## GaIn3Se4 [Pm, No. 6], 2D sheet, thickness of 2 layers
LDA results
remark: doubtful
ionization energy: 5.92 eV

## cubic La2O3, neutral La vacancy (site 2 of 2), periodic cell with 40 atoms
PBEsol results
total spin magnetic moment of the cell: 3 μB
largest single-site spin moment (m_max): 0.174 μB

## GeP [C2/m, No. 12]
PBE+D3(BJ) results
mean atomic volume: 19.8 Å³ per atom
experiment: volume 20.75 Å³/atom (90 K, diffraction)

## alpha-PbO [P4/nmm], sheet, 3 layers
LDA results
cleavage energy Ecl: 0.33 J/m2

## Ni2FeCo3P4 [Pm, No. 6]
LDA results
DOS within ~0.4 eV of EF: 0.445 states/eV per atom
spin polarisation near the Fermi level: -17.79 %
largest single-site spin moment (m_max): 0.565 μB

## Si2CGe [I-42d, No. 122]
MACE-MPA-0 (machine-learned potential) results
bulk elastic modulus: 115 GPa

## Ga2Sc3N5 [C2/m, No. 12], O-for-N substitution (next to 3 Ga and 3 Sc), 1 of 15 replaced
PBE results
remark: doubtful: it includes the strain energy of another functional's geometry
ΔE_sub: -2.49 eV

## Ge2SiN4 [I-42d, No. 122], vanadium-for-Si substitution, 1 of 4 replaced
r²SCAN results
total spin magnetic moment of the cell: 0.999 μB
largest single-site spin moment (m_max): 0.963 μB

## Pd2BaPAs [Cm, No. 8]
PBEsol results
a-axis length: 6.033 Å
cell length b: 6.051 Å
c lattice constant: 5.685 Å
volumetric mass density: 7.298 g/cm3
mean nearest-neighbour distance: 2.627 Å
average distance between As and its 5 nearest neighbours: 2.573 Å

## murashkoite (FeP), (1 0 0) slab, 7.6 Å thick
r²SCAN results
remark: not the ground state
DOS within ~0.2 eV of EF: 0.711 states/eV per atom
spin polarisation near the Fermi level: -38.92 %
largest single-site spin moment (m_max): 1.798 μB

## GeSb2S2Te2, neutral Te-on-S antisite (3-fold site) in a sheet, periodic cell with 28 atoms
PBE+D3(BJ) results
remark: doubtful
ionization energy: 5.20 eV

## GeC7 [P-43m, No. 215], Sn-for-Ge substitution, 1 of 8 replaced
r²SCAN results
a-axis length: 3.873 Å
⟨d⟩ from the doped site to its 4 NNs: 1.925 Å
per-atom volume change ΔV/V0: 1.583 %

## NiCoFe2(1 1 0) [P4/mmm, No. 123], 5.1 Å thick
PBE results
remark: doubtful: it includes the strain energy of another functional's geometry
surface energy per unit area: 2.53 J/m2

## Ni2Pd3PtSi3(0 1 0) [Amm2, No. 38], 15.8 Å thick
r²SCAN results
electron work function: 4.68 eV

## TiN(0 0 1), 6.4 Å thick
revPBE results
remark: doubtful: it includes the strain energy of another functional's geometry
surface energy per unit area: 1.02 J/m2

## TiNbAlC [P-3m1], V substituting for Nb, 25% V
PBEsol results
DOS within ~0.4 eV of EF: 0.379 states/eV per atom